crystal; space group; experimental value; theory; volume [Å³/atom]
trigonal CuScS2; #156; volume = 18.40 Å³/atom (diffraction); HSE06; 18.4
trigonal CuAl35As36; #164; -; r²SCAN; 18.0
Heusler Ni2MnGe; Fm-3m; -; r²SCAN; 12.0
ThCu4Al8; I4/mmm; -; r²SCAN; 15.4
cubic MgPtIn; #216; -; r²SCAN; 21.0
monoclinic La2MgZrO6; #14; -; HSE06; 13.2
rhombohedral Bi15Sc16HfS48; #146; -; r²SCAN; 23.8
orthorhombic In5P3Te3; #25; -; r2SCAN+rVV10; 29.9
monoclinic Sc2Zr3C4; #12; -; r²SCAN; 14.6
Ti6Ni16Si7; Fm-3m; -; PBEsol; 11.7
Ca2Rh4PtB4; Fmmm; -; r²SCAN; 13.7
tetragonal Ag2BeSnTe4; #121; -; r2SCANh; 30.2
orthorhombic Ca2Hg; #62; -; r²SCAN; 31.1
tetragonal Zn4BeS5; #82; -; r²SCAN; 18.4
1T-TiTe2; P-3m1; volume = 26.76 Å³/atom (diffraction); r2SCAN+rVV10; 27.3
tetragonal Ca7Ti8SnO24; #119; -; HSE06; 11.2